Simulation summary

## bismuth selenide iodide (010) surface (space group No. 62), 8.4 Å thin film
HSEsol results
electron affinity: 3.8 eV
experimental value: BiSeI (Pnma): electron affinity 4.1 eV (film, UPS ionisation energy minus the measured optical gap)

## silicon(IV) oxide, (110) thin film, ~12 Å thick, outermost O replaced by S
r2SCAN meta-GGA results
electron affinity: 3.9 eV

## HfTeSe, nanosheet
HSE06 hybrid DFT results
electron affinity: 4.8 eV

## silicon(IV) sulfide (001) surface (space group No. 205), 11.4 Å thin film
HSE06 hybrid DFT results
remark: doubtful: the cells may differ in a second way, such as a distortion that only some of them made, so their differences needn't come from the stated change
electron affinity: 3.1 eV

## LiRbS (100) surface (space group No. 129), 13.1 Å thin film
DFT (PBEsol) results
electron affinity: 1.5 eV

## HfSiC2 (11-20) surface (space group No. 160), 4.9 Å thin film
DFT (PBE) results
electron affinity: 3.6 eV

## AlGaInAs3, (11-20) thin film, ~8 Å thick, indexed on the ordered crystal's axes, outermost As replaced by P
DFT-LDA results
electron affinity: 4.3 eV

## monoclinic indium(II) selenide (space group No. 12), nanosheet, 3 layers thick
DFT-LDA results
electron affinity: 4.3 eV
experimental value: InSe (layered, R3m): electron affinity 4.45 eV (few layers)

## SnNiBr6 (space group No. 146), nanosheet, 1-layer
rev-vdW-DF2 results
electron affinity: 5.4 eV

## SnZnCTe (11-20) surface (space group No. 160), 3.8 Å thin film
revPBE results
electron affinity: 3.6 eV

## Ca2Sr2SiGe (100) surface (space group No. 31), 9.8 Å thin film
DFT (PBE) results
electron affinity: 2.6 eV

## Zr2HfS6, nanosheet
r2SCAN meta-GGA results
electron affinity: 5.2 eV

## Zn2Mg3O5 (001) surface (space group No. 71), 15.0 Å thin film
r2SCAN meta-GGA results
electron affinity: 2.6 eV

## Pb5Se3Te2 (100) surface (space group No. 12), 12.9 Å thin film
DFT (PBE) results
electron affinity: 4.0 eV

## chalcopyrite copper aluminium disulphide (110) surface, 3.8 Å thin film
DFT (PBE) results
electron affinity: 3.3 eV

## δ-zinc(II) chloride (100) surface, 12.8 Å thin film
HSE06@PBE results
electron affinity: 3.5 eV